CaGe2O5 (P-1), -1.5% biaxial strain in the (001) plane; rigid-ion Morse (force field) (remark: doubtful); atomic volume: 11.6 Å3/atom; vs experiment: unstrained CaGe2O5 (P-1): volume = 11.35 Å³/atom (diffraction)
orthorhombic Nb3 Si2 Zr1 (Fmm2), +2% biaxial strain in the (010) plane, other dimensions held; r2SCAN; average nearest-neighbor distance: 2.684 Å; minimum first-shell coordination distance d_min of Nb: 2.694 Å; maximum first-shell Nb–neighbour separation r_max: 3.417 Å
monoclinic B2 Ti1 V1 (P21/c); r2SCAN; theoretical band gap: 0.00 eV
tetragonal F14 N2 Pd1 (I4/m), +4.5% biaxial strain in the (001) plane, other dimensions held; PET-OMAD-S+D3(BJ) (machine-learned potential); E_strained − E_unstrained: 4.321 meV/atom; average of the two in-plane principal stresses (tension taken as positive): 0.982 GPa
tetragonal Mn1 Pt1 Zn2 (I4/mmm), at 3 GPa; r2SCAN+rVV10; atomic volume: 13.6 Å3/atom
W2Ru (P-3m1); r2SCAN; density of states within about 0.2 eV of the Fermi energy: 1.001 states/eV per atom; modulus of rigidity (Hill average): 85.15 GPa; polycrystalline Young's modulus (Hill): 234.0 GPa; elastic stiffness coefficient c11: 461.7 GPa; elastic stiffness coefficient c12: 282.4 GPa; elastic stiffness coefficient c13: 201.7 GPa
cubic Ga1 Mn1 Mo4 Se8 (F-43m), -1% biaxial strain in the (111) plane; HSE06; total magnetic moment per atom: 0.29 Bohr magnetons per atom
monoclinic Br1 Cl3 Ga1 Na1 (Cc); PBEsol; electron effective mass m*: 0.62 mₑ
tetragonal Al5 Ir3 Pt2 (P4/mmm); SCAN; density of states within about 0.2 eV of the Fermi energy: 0.234 states/eV per atom
tetragonal Co5 Ga2 Mn1 (I4/mmm), +2% biaxial strain in the (110) plane, other dimensions held; PBEsol; density of states within about 0.2 eV of the Fermi energy: 0.785 states/eV per atom; spin polarization around the Fermi energy: -33.64 %; max. atomic spin moment ms: 2.799 Bohr magnetons; E_strained − E_unstrained: 11.37 meV/atom; average of the two in-plane principal stresses (tension taken as positive): 8.008 GPa
Ca3Fe2O6 (R-3c); PBEsol; density of states within about 0.4 eV of the Fermi energy: 0.373 states/eV per atom; spin polarization around the Fermi energy: -82.09 %; max. atomic spin moment ms: 3.730 Bohr magnetons
PdCu (R-3m), at 3 GPa; PET-OMat-S (machine-learned potential); atomic volume: 13.5 Å3/atom; vs experiment: PdCu (Pm-3m) at ambient pressure: volume = 13.34 Å³/atom (diffraction)
hexagonal Fe3 Sn1 Te2 (P63/mmc); rVV10; unit cell dimension a: 4.288 Å; unit-cell parameter c: 16.31 Å; mass density: 6.922 g/cm3; average nearest-neighbor distance: 2.534 Å
orthorhombic WO3 (Pbcn), +3.6% uniaxial strain along [001], other dimensions held; HSE06; electron effective mass m*: 0.42 mₑ; vs experiment: unstrained WO3 (P21/c): electron mass = 0.9 m_e (298 K, approximate value)
trigonal Cl6 Mg1 Na1 Sb1 (P312); MACE-MPA-0+D3(BJ) (machine-learned potential); modulus of rigidity (Hill average): 11.09 GPa; polycrystalline Young's modulus (Hill): 28.77 GPa; elastic stiffness coefficient c11: 46.72 GPa; elastic stiffness coefficient c12: 23.13 GPa; elastic stiffness coefficient c13: 13.61 GPa; elastic stiffness coefficient c33: 29.10 GPa
Rb2TiBr4I2 (C2/m); r2SCAN (remark: doubtful); mh* (harmonic average over directions): 1.397 mₑ
rhombohedral Mg2 S3 Te1 Zn2 (R3m); PET-OMat-S (machine-learned potential); atomic volume: 24.0 Å3/atom
tetragonal Co2 Fe5 Ni1 (I4/mmm), +1% biaxial strain in the (001) plane; r2SCAN; total magnetic moment per atom: 2.37 Bohr magnetons per atom
orthorhombic Cr1 Mn6 Ti5 (Immm); r2SCAN+rVV10; density of states within about 0.4 eV of the Fermi energy: 0.945 states/eV per atom
LaPtAlGe (Cmcm), +1% uniaxial strain along [010]; r2SCAN; density of states within about 0.2 eV of the Fermi energy: 0.580 states/eV per atom; E_strained − E_unstrained: 0.560 meV/atom; σ (uniaxial, tension positive): 0.768 GPa
monoclinic Cu5 Ni2 (C2/c); PBEsol; density of states within about 0.4 eV of the Fermi energy: 0.758 states/eV per atom
orthorhombic Ba3 Ge2 Sn2 (Immm); r2SCAN; mass density: 5.458 g/cm3; average nearest-neighbor distance: 3.095 Å; unit cell dimension a: 4.446 Å; lattice parameter b: 5.209 Å; unit-cell parameter c: 20.88 Å; mean distance d_avg of the 3 nearest atoms from the Sn site: 2.830 Å
tetragonal H4 N2 Yb1 (I41/amd); r2SCAN (remark: 4f levels left out); mh* (harmonic average over directions): 0.999 mₑ
rhombohedral Au3 Cu2 (R-3m); HSE06; atomic volume: 15.7 Å3/atom